- rhombohedral CsYbCl3 [R-3m, #166], K substituting for Cs, sublattice concentration 1/7: r2SCAN meta-GGA a 7.637 angstrom, cell parameter along the c axis 9.360 angstrom, average nearest-neighbor distance at the 12-coordinate dopant site 3.786 angstrom, relative change in volume per atom -0.416 %
- thoreaulite (Ta2SnO6), Nb substituting for Sn, sublattice concentration 1/4: DFT-LDA net magnetic moment of the simulation cell (spin only) 2.998 μ_B, largest local magnetic moment (spin contribution) 1.811 μ_B
- SrGa2Al [Pnma], (001) surface, 11.4 Å film: DFT (PBEsol) work function Φ 3.58 eV
- Au5Al, thin (10-10)-oriented layer, thickness ≈ 13 Å, indexed as {11-20} in the underlying hexagonal cell, Ag substituted for the outermost Au: r2SCAN meta-GGA D(E) averaged from about 0.2 eV below to about 0.2 eV above E_F 0.335 states/eV per atom
- orthorhombic AuSnInSe3(110) slab [Cmcm, #63], film 11.5 angstroms in thickness: HSE06 hybrid DFT theoretical E_g 1.00 eV
- rhombohedral CaHfSb2 [R-3m, #166]: r2SCAN meta-GGA a 4.208 angstrom, cell parameter along the c axis 21.92 angstrom, density 6.849 g cm⁻³, average nearest-neighbor distance ⟨d_NN⟩ 2.986 angstrom, mean separation ⟨d⟩ between calcium and its 6 closest neighbors 3.157 angstrom
- In4Al3P5Sb2 [Cm], Ga substituting for Al (site 3 of 3), 11.1% Ga: r2SCAN meta-GGA theoretical widest band gap in the vicinity of the Fermi level 0.904 eV, theoretical energy separation between the highest filled and lowest empty states 0.904 eV
- zinc-blende GeC [F-43m]: GW (G0W0 from PBE) theoretical E_g 2.24 eV
- hexagonal CdO (cadmium monoxide) [P63/mmc, #194], (10-10) slab, film 10.0 angstroms in thickness: r2SCAN+D4+SOC valence band maximum below the vacuum level 5.28 eV
- tetragonal Cu4Si(110) slab [I4/m, #87], film 11.9 angstroms in thickness: PET-OMat-S (machine-learned potential) surface energy per unit area 1.58 J m⁻²
- BeGeN2, (110) film, about 7 Å thick (on the ordered crystal's own axes), with Cd for the outermost Be: mTASK valence band maximum below the vacuum level 3.64 eV
- monoclinic Ta8Nb3(110) slab [C2/m, #12], film 13.3 angstroms in thickness: DFT (PBEsol) theoretical E_g 0.00 eV
- monoclinic Ta2PtPd4(001) slab [C2/m, #12], film 12.6 angstroms in thickness: TM D(E) averaged from about 0.2 eV below to about 0.2 eV above E_F 0.513 states/eV per atom
- monoclinic In7P2Sb5 [Cm, #8], neutral In antisite on the Sb site (site 4 of 5), 42-atom supercell, elemental reference states: vdW-DF-cx (remark: doubtful: it includes the strain energy of another functional's geometry) formation energy 1.33 eV
- dinickel orthosilicate spinel: r2SCAN meta-GGA cell volume per atom 9.3 Å3/atom; vs measured: volume 9.30 Å³/atom (296 K, diffraction)
- LiAgLu2Te4 [P2/m]: PBEsol0 (remark: doubtful: it includes the strain energy of another functional's geometry) mixing enthalpy with respect to P-3m1 LiLuTe2 and P-3m1 AgLuTe2 1.555 meV/atom